orthorhombic ScGe (space group Cmcm, No. 63), under biaxial strain of +1% in the (100) plane, other dimensions fixed | PBE | density of electronic states g(E) within roughly 0.2 eV on either side of the Fermi level 0.516 states/eV per atom | average v_F 4.336 10⁵ m/s
trigonal NbWS₂Se₂ (space group P3m1, No. 156) | PBE+D3(BJ) | compression modulus 58 GPa
O'3-NaNiO2 (space group C2/m), -3.6% biaxial strain in the (001) plane, other dimensions held | LDA | computed E_gap 0.00 eV
hexagonal CaNi₅ (space group P6/mmm, No. 191) | CHGNet 0.3.0 (machine-learned potential) | modulus of rigidity (Hill average) 56.45 GPa | E_VRH 148.6 GPa | C11 191.4 GPa | C12 87.83 GPa | C13 103.2 GPa | C33 256.0 GPa
orthorhombic Ta₃Mo₂ (space group Fmmm, No. 69) | EAM (force field) | frequency of the lowest Γ-point optical mode (negative values denote imaginary frequencies) 57.99 cm^-1
tetragonal WVO₄ (space group I-4m2, No. 119) | LDA+U | density of electronic states g(E) within roughly 0.2 eV on either side of the Fermi level 0.308 states/eV per atom
sinoite (Si₂N₂O) | PBEsol | volume 12.1 Å^3/atom; vs lab value: volume 11.70 Å³/atom (diffraction)
orthorhombic ordered Zr₀.₂₅Ti₀.₇₅Si₂ (space group C222, No. 21) | RPBE | density of electronic states g(E) within roughly 0.4 eV on either side of the Fermi level 0.355 states/eV per atom
monoclinic Pt₂PdNiSi₄ (space group Pm, No. 6), ε_biax = -2.4% in the (100) plane | PBE | density of electronic states g(E) within roughly 0.2 eV on either side of the Fermi level 0.284 states/eV per atom | energy relative to the unstrained structure 14.17 meV/atom | average in-plane stress (σ_xx + σ_yy)/2 (tensile > 0) -6.353 GPa
La2ScRuO6 (space group P4/mmm) | PBEsol | crystal density 6.889 g/cm³ | nearest-neighbor distance averaged over all atoms 2.140 angstrom | a-axis length 3.967 angstrom | unit-cell edge length c 7.965 angstrom | mean bond length between the Ru site and its 6 nearest neighbours 1.977 angstrom
orthorhombic Sn₂PO₄Cl (space group Ama2, No. 40), under biaxial strain of +1.6% in the (001) plane, other dimensions fixed | PBEsol | computed minimum direct band gap 2.581 eV
trigonal PbGeCS (space group P3m1, No. 156), ε_biax = -1.5% in the (0001) plane | PBE+D3(BJ) | a-axis length 3.345 angstrom | unit-cell edge length c 8.074 angstrom | crystal density 6.875 g/cm³ | nearest-neighbor distance averaged over all atoms 2.282 angstrom | shortest Pb–neighbor distance in the first coordination shell 2.633 angstrom | first-shell Pb bond distance (max.) 2.633 angstrom
tetragonal ZrO₂ (space group P4₂/nmc, No. 137) | PBEsol | volume 11.1 Å^3/atom; vs lab value: volume 11.13 Å³/atom (diffraction)
TaVO5 (space group C2/m), +2% biaxial strain in the (001) plane | PBE | first-shell Ta bond distance (max.) 2.161 angstrom | ε_zz (z normal to the (001) plane) -2.618 %
trigonal ordered HgS₀.₂₅Se₀.₇₅ (space group P3m1, No. 156) | PET-OMat-S (machine-learned potential) | C44 13.15 GPa | VRH Poisson's ratio 0.345 | longitudinal acoustic velocity (polycrystalline average) 2.897 km s⁻¹ | polycrystalline shear wave velocity 1.409 km s⁻¹ | Debye temperature (elastic) 151.9 K
GaAlAsSb (space group R3m) | PBEsol | frequency of the lowest Γ-point optical mode (negative values denote imaginary frequencies) 52.68 cm^-1